compound, symmetry, system, functional, remark, result, experiment
EuNi2Ge4, Fddd, -, PBE+U, -, lattice parameter a 5.365 Å; unit-cell parameter b 9.716 Å; c lattice constant 21.95 Å, -
Sn4SSe3, Pm, "+2% uniaxial strain along [001], other dimensions held", HSEsol, -, calculated smallest valence-to-conduction band gap at the same k-point 1.257 eV, "unstrained Sn4SSe3 (alloy, Pnma): band gap 0.94 eV (300 K)"
ordered In0.5Ga0.5P, P3m1, -, PBE+D3(BJ), -, atomic volume 23 Å^3/atom, -
Ge3C5, P-43m, at the lattice parameters of Si3C5, DFT-PBEsol, -, average nearest-neighbor distance ⟨dNN⟩ 1.703 Å; average of the 4 shortest interatomic distances from the Ge site 1.901 Å, -
W3MoSe6Te2, Pmm2, +1.8% shear strain between [010] and [001], PBE+D3(BJ), -, average nearest-neighbor distance ⟨dNN⟩ 2.561 Å; minimum first-shell distance around W 2.519 Å; d_max from W to its first coordination shell 2.699 Å, -
ordered PbS0.25Se0.75, P4/mmm, "ε_[001] = -4.5%, uniaxial", DFT-PBE, -, "σ (uniaxial, tension positive) -7.127 GPa", -
L12 TaIr3, Pm-3m, -, RPBE, -, atomic volume 15 Å^3/atom, volume 14.67 Å³/atom (diffraction)
ordered Cd0.5Zn0.5O, R-3m, -, DFT-PBEsol, doubtful: it includes the strain energy of another functional's geometry, relative energy E_rel (reference: Pmc21 structure) 51.06 meV atom⁻¹, -